DFT results

Sc4AsSb3 in Cmmm, neutral Sc vacancy (next to 2 As and 4 Sb), 32-atom cell by PBEsol => density of electronic states g(E) within roughly 0.4 eV on either side of the Fermi level 0.320 states/eV per atom
ordered Mg0.125Cd0.625Hg0.25Te in Pm, neutral tellurium-site vacancy (site 5 of 8), supercell of 32 atoms by v2-sregTM => density of electronic states g(E) within roughly 0.4 eV on either side of the Fermi level 0.133 states/eV per atom
MnCoGe in P63/mmc by HSE06 => density of electronic states g(E) within roughly 0.4 eV on either side of the Fermi level 0.255 states/eV per atom, spin polarisation near the Fermi level -5.26 %, maximum site-projected spin moment 3.762 μB [experiment: ordered moment 2.4 μB (hexagonal Ni2In-type, for Mn, NMR)]
Pt2In3 in P-3m1, Au substituting for In (11-fold site), 1 in 18 by HSE06 => density of electronic states g(E) within roughly 0.4 eV on either side of the Fermi level 0.209 states/eV per atom
Pt2Pd5Al in Pbam by r²SCAN+SOC => density of electronic states g(E) within roughly 0.4 eV on either side of the Fermi level 0.957 states/eV per atom
Ca2PdAu in P4/mmm by LDA => density of electronic states g(E) within roughly 0.4 eV on either side of the Fermi level 0.447 states/eV per atom
YPd4Zn8 in C2/m, neutral palladium-site vacancy (site 2 of 2), supercell of 26 atoms by PBEsol => density of electronic states g(E) within roughly 0.4 eV on either side of the Fermi level 0.467 states/eV per atom
LaIrAl in Pnma, neutral Ir vacancy, 24-atom cell by r2SCAN => density of electronic states g(E) within roughly 0.4 eV on either side of the Fermi level 0.577 states/eV per atom
MgNb2Ir3 in P4/mmm by HSEsol => density of electronic states g(E) within roughly 0.4 eV on either side of the Fermi level 0.604 states/eV per atom
gamma2-Mn5Al8, palladium substituting for aluminum (next to 9 Al and 3 Mn), 1-in-16 replacement by PBEsol => density of electronic states g(E) within roughly 0.4 eV on either side of the Fermi level 0.641 states/eV per atom, spin polarisation near the Fermi level -9.50 %, net μ_spin per cell 2.936 μB, maximum site-projected spin moment 1.018 μB
YAl in Pm-3m by vdW-DF-cx => density of electronic states g(E) within roughly 0.4 eV on either side of the Fermi level 0.423 states/eV per atom, shear modulus (VRH average) 37.08 GPa, Hill-averaged Young's modulus 93.59 GPa, elastic tensor component C11 84.21 GPa, elastic tensor component C12 56.21 GPa, elastic tensor component C44 69.48 GPa
MnPd9Ag2 in P4/mmm, iron substituting for palladium (site 1 of 4), 1-in-18 replacement by r2SCAN => density of electronic states g(E) within roughly 0.4 eV on either side of the Fermi level 0.738 states/eV per atom, spin polarisation near the Fermi level -16.68 %, net μ_spin per cell 15.24 μB, maximum site-projected spin moment 4.174 μB
CaIr4Zn8 in I4/mmm by r2SCAN => density of electronic states g(E) within roughly 0.4 eV on either side of the Fermi level 0.354 states/eV per atom
Ca2LaFe3O9 in P-3m1 by PBEsol => density of electronic states g(E) within roughly 0.4 eV on either side of the Fermi level 0.324 states/eV per atom, spin polarisation near the Fermi level -53.40 %, maximum site-projected spin moment 2.629 μB
InBiO2 in R-3m, lead substituting for indium, 1-in-7 replacement by PBEsol => density of electronic states g(E) within roughly 0.4 eV on either side of the Fermi level 0.138 states/eV per atom
Mo9Pt2Ag in P2/m, neutral platinum-site vacancy, supercell of 24 atoms by HSE06 => density of electronic states g(E) within roughly 0.4 eV on either side of the Fermi level 0.633 states/eV per atom